Calculated properties

crystal  space group  case  measured  method  remark  result
Cs2HgPb  Cmcm  start: r²SCAN  -  G0W0@r2SCAN  -  min. Eg^dir (G0W0, r2SCAN start) 0.79 eV; minimum direct gap minus fundamental gap from G0W0 on top of r2SCAN 0.00 eV
Tm2S3  P2/m  -  -  G0W0@r2SCAN  4f levels left out  min. Eg^dir (G0W0, r2SCAN start) 2.85 eV; minimum direct gap minus fundamental gap from G0W0 on top of r2SCAN 0.03 eV
Rb4Ti2NH2OF15  P1  start: r²SCAN  -  G0W0@r2SCAN  -  min. Eg^dir (G0W0, r2SCAN start) 6.90 eV
Rb3AsSe4  Pnma  start: r²SCAN  -  G0W0@r2SCAN  -  min. Eg^dir (G0W0, r2SCAN start) 3.21 eV; minimum direct gap minus fundamental gap from G0W0 on top of r2SCAN 0.00 eV
Tm3ScS6  Ia-3  start: r²SCAN  -  G0W0@r2SCAN  4f levels left out  min. Eg^dir (G0W0, r2SCAN start) 3.69 eV; minimum direct gap minus fundamental gap from G0W0 on top of r2SCAN 0.00 eV
BaV2F12  R-3m  -  -  G0W0@r2SCAN  -  min. Eg^dir (G0W0, r2SCAN start) 6.77 eV; minimum direct gap minus fundamental gap from G0W0 on top of r2SCAN 0.03 eV
Al(OH)F2  I4_1/amd  -  -  G0W0@r2SCAN  -  min. Eg^dir (G0W0, r2SCAN start) 10.51 eV; minimum direct gap minus fundamental gap from G0W0 on top of r2SCAN 0.11 eV
CsHgF2  P4/nmm  -  -  G0W0@r2SCAN  -  min. Eg^dir (G0W0, r2SCAN start) 2.69 eV; minimum direct gap minus fundamental gap from G0W0 on top of r2SCAN 0.44 eV
SnGe7P16  Pm  -  -  G0W0@r2SCAN  -  min. Eg^dir (G0W0, r2SCAN start) 1.95 eV; minimum direct gap minus fundamental gap from G0W0 on top of r2SCAN 0.04 eV
NaMgIrH6  F-43m  start: r²SCAN  -  G0W0@r2SCAN  -  min. Eg^dir (G0W0, r2SCAN start) 5.80 eV; minimum direct gap minus fundamental gap from G0W0 on top of r2SCAN 0.12 eV
AcS2  P4/mbm  -  -  G0W0@r2SCAN  -  min. Eg^dir (G0W0, r2SCAN start) 1.89 eV; minimum direct gap minus fundamental gap from G0W0 on top of r2SCAN 0.07 eV
Zr7O8N4  P1  -  -  G0W0@r2SCAN  -  min. Eg^dir (G0W0, r2SCAN start) 4.42 eV; minimum direct gap minus fundamental gap from G0W0 on top of r2SCAN 0.08 eV
thallium gallium diselenide  I4/mcm  start: r²SCAN  -  G0W0@r2SCAN  -  min. Eg^dir (G0W0, r2SCAN start) 1.46 eV; minimum direct gap minus fundamental gap from G0W0 on top of r2SCAN 0.00 eV
phosphorus(V) oxide  C2  -  -  G0W0@r2SCAN  -  min. Eg^dir (G0W0, r2SCAN start) 9.15 eV; minimum direct gap minus fundamental gap from G0W0 on top of r2SCAN 0.05 eV
ordered Hg0.5Zn0.5O  R-3m  -  -  G0W0@r2SCAN  -  min. Eg^dir (G0W0, r2SCAN start) 2.35 eV; minimum direct gap minus fundamental gap from G0W0 on top of r2SCAN 0.08 eV
K4Ti2NH2OF15  P1  -  -  G0W0@r2SCAN  -  min. Eg^dir (G0W0, r2SCAN start) 7.20 eV; minimum direct gap minus fundamental gap from G0W0 on top of r2SCAN 0.02 eV
PdGeS3  Pbam  start: r²SCAN  -  G0W0@r2SCAN  -  min. Eg^dir (G0W0, r2SCAN start) 2.62 eV; minimum direct gap minus fundamental gap from G0W0 on top of r2SCAN 0.15 eV
Tl(OH)3  R-3  start: r²SCAN  -  G0W0@r2SCAN  -  min. Eg^dir (G0W0, r2SCAN start) 2.80 eV; minimum direct gap minus fundamental gap from G0W0 on top of r2SCAN 0.20 eV
germanium oxide  Pnma  -  GeO2 (rutile, P42/mnm): band gap 4.68 eV (10 K, optical absorption)  G0W0@r2SCAN  -  min. Eg^dir (G0W0, r2SCAN start) 4.95 eV; minimum direct gap minus fundamental gap from G0W0 on top of r2SCAN 0.00 eV
Tl(NO3)3  R-3c  start: r²SCAN  -  G0W0@r2SCAN  -  min. Eg^dir (G0W0, r2SCAN start) 4.05 eV; minimum direct gap minus fundamental gap from G0W0 on top of r2SCAN 0.00 eV
berlinite-type boron phosphate  -  -  -  G0W0@r2SCAN  -  min. Eg^dir (G0W0, r2SCAN start) 11.18 eV; minimum direct gap minus fundamental gap from G0W0 on top of r2SCAN 0.14 eV
Al3OF7  C2  -  -  G0W0@r2SCAN  -  min. Eg^dir (G0W0, r2SCAN start) 10.68 eV; minimum direct gap minus fundamental gap from G0W0 on top of r2SCAN 0.03 eV
K8SrCaW4ReO20(AsO4)  P1  -  -  G0W0@r2SCAN  -  min. Eg^dir (G0W0, r2SCAN start) 6.11 eV; minimum direct gap minus fundamental gap from G0W0 on top of r2SCAN 0.04 eV
MgAl2Se4  R-3m  start: r²SCAN  -  G0W0@r2SCAN  -  min. Eg^dir (G0W0, r2SCAN start) 2.83 eV; minimum direct gap minus fundamental gap from G0W0 on top of r2SCAN 0.00 eV